Cu4 O3 in I4_1/amd, tetragonal by GGA-PBEsol → DOS within ~0.4 eV of E_F 0.485 states/eV per atom, spin polarisation in the vicinity of the Fermi level 2.78 %, largest atomic spin magnetic moment 0.191 μ_B [measured: ordered moment 0.46 μB (for Cu, on Cu²⁺, the only magnetic site, by neutron diffraction, on a natural single crystal)]
Ba2 Ge4 Ni5 in C2/m, monoclinic, (100) facet, 5.4 Å thick layer by GGA-PBEsol → WF 3.13 eV
S2 Sc1 Tl1 in P6_3/mmc, hexagonal, (11-20) facet, 3.7 Å thick layer by GGA-PBEsol → ionization potential (IP) 5.77 eV
MgO, (110) film, about 7 Å thick by HSE06@PBE → calculated bandgap energy 3.51 eV
C1 Ge3 Si6 in Cm, monoclinic, (010) facet, 3.8 Å thick layer by GGA-PBEsol → nearest-neighbor distance averaged over all atoms 2.139 Å, distance between the top and bottom atomic planes of the slab 3.226 Å, closest atom–atom distance 1.877 Å
hexagonal sodium antimonide in P6_3/mmc, hexagonal, (0001) facet, 4.8 Å thick layer by GGA-PBE → surface energy γ 0.27 J m-2
Sr2CuO3 in Immm, (010) surface, 5.9 Å film by GGA-PBE (remark: doubtful: it includes the strain energy of another functional's geometry) → surface energy γ 1.03 J m-2
sodium sulphide (Na2S) in Fm-3m, cubic, (110) facet, 15.8 Å thick layer by GGA-PBE (remark: doubtful: it includes the strain energy of another functional's geometry) → surface energy γ 0.40 J m-2